[HSE06] lanthanum(III) tungstate (C2/c, #15), Cr-on-W substitution (Cr_W) (4-fold site), 1 in every 6 substituted: substitution energy = 2.89 eV
[PBEsol] In4AlPSb4(010) slab (Imm2, #44), 11.2 Å thick: calculated band gap = 0.38 eV
[PET-OMAD-S (machine-learned potential)] Mg3S2Se(010) slab (Immm, #71), 13.2 Å thick: surface energy = 0.42 J/m2
[DD-RSH-CAM] Ba2OTe (P4/nmm, #129), Sb-on-Te substitution (Sb_Te), doped with 25% antimony (remark: doubtful: the cells may be in different spin or electronic states, so their differences needn't come from the stated change): calculated widest gap near the Fermi level = 1.379 eV, calculated gap between filled and empty levels = 0.000 eV, largest spin moment on one atom = 0.541 μB; vs experiment: undoped Ba2OTe (P4/nmm): band gap = 2.93 eV (single crystal, optical absorption edge)
[HISS] ZrTiSn(100) slab (I4/mmm, #139), 4.0 Å thick (remark: doubtful): net moment = 0.60 μB/atom
[r²SCAN] Zr2PdAu (P4/mmm, #123), Hg-on-Au substitution (Hg_Au), 1 in every 8 substituted: lattice constant a = 4.342 Å, lattice constant c = 4.017 Å, mean distance from the doped site to its 12 nearest neighbours = 3.019 Å, change in volume per atom = 0.427 %
[r²SCAN] ZrFe10Si2 (C2/m, #12): density of states within about 0.4 eV of the Fermi level = 0.536 states/eV per atom, spin polarisation near the Fermi level = -18.02 %, largest spin moment on one atom = 2.846 μB
[PBEsol] TaWMo4 (Cmmm, #65): bulk modulus = 278 GPa
[MACE-MPA-0 (machine-learned potential)] In3P2As (Pmn21): shear modulus (Hill average) = 25.95 GPa, Young's modulus (Hill average) = 68.50 GPa, Poisson's ratio (Hill average) = 0.320, Vickers hardness (empirical estimate) = 3.918 GPa, longitudinal speed of sound in a polycrystal = 4.507 km/s, transverse speed of sound in a polycrystal = 2.319 km/s
[r2SCAN+rVV10] Mn5Si3-type pentavanadium trisilicide: density of states within about 0.4 eV of the Fermi level = 0.699 states/eV per atom, spin polarisation near the Fermi level = 8.52 %, largest spin moment on one atom = 0.769 μB
[r²SCAN] ScBi2InO6 (R3, #146), Cd-on-Bi substitution (Cd_Bi) (site 2 of 2), 1 in every 8 substituted: lattice constant a = 5.756 Å, lattice constant c = 14.47 Å, mean distance from the doped site to its 6 nearest neighbours = 2.405 Å, change in volume per atom = -2.134 %
[BEEF-vdW] Na2ReI6 (P-31m, #162) (remark: not the ground state): net moment = 0.33 μB/atom
[SevenNet-l3i5 (machine-learned potential)] Pd4Te (P-421c, #114): volume = 17.7 Å³/atom
[r²SCAN] AgZnVO4 (I-4), (100) surface, 7.6 Å film: ionization energy = 7.11 eV
[HSE06] Cd2ZnSSe2 (P3m1), Hg substituting for Zn, 1 in 4 (remark: doubtful: it includes the strain energy of another functional's geometry): substitution energy = 1.12 eV
[HSE06] B5SbAs4 (R3m, #160): calculated band gap = 1.28 eV
[mBEEF] U2ReAl3 (P63/mmc, #194) (remark: doubtful): energy of formation = -0.08 eV/atom
[mBEEF] LuCuO2 (P63/mmc, #194), neutral He interstitial (He_i), supercell size: 32 atoms: calculated widest gap near the Fermi level = 2.503 eV, calculated gap between filled and empty levels = 2.503 eV
[PBEsol] CdHg3Se2Te2 (R3m, #160), neutral Hg vacancy defect (Vac_Hg) (next to 1 Se and 3 Te), 32-atom supercell, elemental reference states (remark: doubtful): defect formation energy = 1.21 eV
[LDA+SOC] RhIn2(111) slab (Fm-3m, #225), 7.2 Å thick (remark: doubtful: it includes the strain energy of another functional's geometry): surface energy = 1.05 J/m2
[r²SCAN] Zr2TiMo3N6 (P312), neutral Zr vacancy (site 1 of 2), 36-atom cell: density of states within about 0.4 eV of the Fermi level = 0.363 states/eV per atom
[HSE12s] Sc2Ir6B(111) slab (Fm-3m, #225), 18.4 Å thick: work function = 5.18 eV
[HSE06+D3(BJ)] TiN3Cl3 (P-1, #2), neutral Ti vacancy defect (Vac_Ti), 28-atom supercell, elemental reference states (remark: doubtful: it includes the strain energy of another functional's geometry): defect formation energy = 10.37 eV
[HSE06] CeRuSn(001) slab (C2/m, #12), 9.6 Å thick (remark: doubtful: it includes the strain energy of another functional's geometry): surface energy = 1.15 J/m2
[r²SCAN] Ca2CoNi3P4 (P-4m2), neutral Ca-on-Co antisite, 40-atom cell: density of states within about 0.4 eV of the Fermi level = 0.416 states/eV per atom, spin polarisation near the Fermi level = -1.44 %, largest spin moment on one atom = 1.217 μB
[HSE06] LaPdNiSb2 (P4/nmm, #129): calculated band gap = 0.00 eV
[LDA] Ca2BiS (R-3m), O substituting for S, 1 in 7 (remark: doubtful: it includes the strain energy of another functional's geometry): substitution energy = -1.21 eV
[HISS] VTa2NbC4(11-20) slab (R3m, #160), 7.7 Å thick: density of states within about 0.2 eV of the Fermi level = 0.222 states/eV per atom
[PBEsol] wurtzite lithium bromide: lattice constant a = 4.138 Å, lattice constant c = 6.609 Å, density = 2.943 g/cm³, mean distance to the nearest neighbour = 2.514 Å, shortest distance between two atoms = 2.514 Å; vs experiment: LiBr (NaCl structure, Fm-3m): density = 3.464 g/cm³
[PBEsol] SnPb2Mg2Se2Te3 (Imm2, #44) (remark: doubtful: the cell and its end members may not have kept one structure): energy of mixing from Pb3Mg2Se2Te3 and Sn3Mg2Se2Te3 in the Immm structure = 0.844 meV/atom
[PBEsol] CaCdPb(10-10) slab (P-62m, #189), 20.0 Å thick: work function = 3.23 eV
[r²SCAN] TiVN (P3m1), neutral Ti vacancy, 27-atom cell: density of states within about 0.4 eV of the Fermi level = 0.557 states/eV per atom